At the HSE06+D3 level, ErCl3 (erbium(III) chloride) [C2/m, No. 12] shows a unit-cell edge length a of 6.727 angstrom, a unit-cell edge length b of 11.605 angstrom, a c-axis lattice parameter of 6.264 angstrom and a unit-cell angle β of 110.96 degrees.
At the rVV10 level, zinc-blende gallium antimonide [F-43m, No. 216] shows a bulk elastic modulus of 44 GPa. In the lab, GaSb (F-43m) shows a bulk modulus of 56.5 GPa.
According to r2SCANh, wittichenite Cu3BiS3 (using the r²SCAN-relaxed structure) has a calculated direct band gap of 1.74 eV. Experimentally, Cu3BiS3 (P212121) has a smallest direct gap of 1.18 eV (film, 80 K, optical absorption onset).
At the vdW-DF2 level, CsCl-type thallium(I) iodide [Pm-3m, No. 221] shows a mean atomic volume of 42.9 A^3/atom. In the lab, it shows a volume of 36.99 Å³/atom (diffraction).
According to MS2, Pb2RbCl5 [P21/c, No. 14] has a mean atomic volume of 28.4 A^3/atom.
According to DFT-PBEsol, cubic perovskite cesium calcium chloride has a unit-cell edge length a of 5.351 angstrom. Experimentally, it has a = 5.399 Å (cubic perovskite, 260 K, neutron powder diffraction).
At the vdW-DF2 level, Au2V [Cmcm, No. 63] shows a heat of formation of -0.01 eV per atom.
At the RPBE level, rhombohedral chromium(III) bromide (remark: it relaxed far from the starting structure) shows a NAC-corrected ω_max at Γ of 283 1/cm.
At the LAK level, γ′-trinickel aluminide [Pm-3m, No. 221] shows a shear modulus (isotropic average) of 90.0 GPa, an E (polycrystalline average) of 230 GPa, a Poisson's ratio of a randomly oriented polycrystal of 0.278, an elastic stiffness coefficient c11 of 237 GPa, an elastic stiffness coefficient c12 of 141 GPa and an elastic stiffness coefficient c13 of 141 GPa. In the lab, it shows a shear modulus of 77.3 GPa (L1_2), a Young's modulus of 203.1 GPa (cubic L12, ceramic, 300 K), a Poisson's ratio of 0.3 (L1_2), a C11 of 223 GPa (L1_2, single crystal, 298 K) and a C12 of 149 GPa.
According to r2SCAN+D3, tetragonal Mo5Si3 [I4/mcm] has a net magnetic moment μ of 0.00 μB per atom.
At the MS2 level, AlTi2C MAX phase shows a mean atomic volume of 13.8 A^3/atom.
At the r2SCAN+D4 level, Ta2AlC MAX phase [P63/mmc] (remark: without LO-TO splitting) shows a top zone-centre optical mode of 670 1/cm.
According to r2SCAN+D3, chalcopyrite AGSe [I-42d, No. 122] has a unit-cell edge length a of 5.986 angstrom and a c-axis lattice parameter of 10.917 angstrom. In experiments on it, a = 5.96 Å.
According to r2SCAN+D3, Mn15Si26 [I-42d] has a unit-cell edge length a of 5.423 angstrom and a c-axis lattice parameter of 63.987 angstrom. Experimentally, Mn15Si26 (I-42d) has a = 5.531 Å (298 K).
At the vdW-DF2 level, lawrencite (iron(II) chloride) shows a Fe spin moment of 3.50 μ_B. As measured, it has an ordered moment of 4.5 μB (CdCl2 type, for Fe, extrapolated to 0 K).
According to r2SCAN-L, NaCl-type barium selenide has a heat of formation of -2.30 eV per atom. Experimentally, BaSe (Fm-3m) has a formation enthalpy of -89 kcal/mol (298.15 K).